pyrite-type GeN2: calculated and measured properties

Lattice constant a
- calculated, DFT-HSE06: 4.657 Å
- calculated, DFT-r2SCAN: 4.683 Å
- calculated, DFT-PBEsol: 4.687 Å
- experiment: 4.67 Å

Bulk modulus
- calculated, DFT-PBEsol: 258 GPa
- calculated, DFT-r2SCAN: 274 GPa
- calculated, r2SCAN+rVV10: 280 GPa
- calculated, PET-OMAD-S (machine-learned potential): 231.8 GPa
- experiment: 284 GPa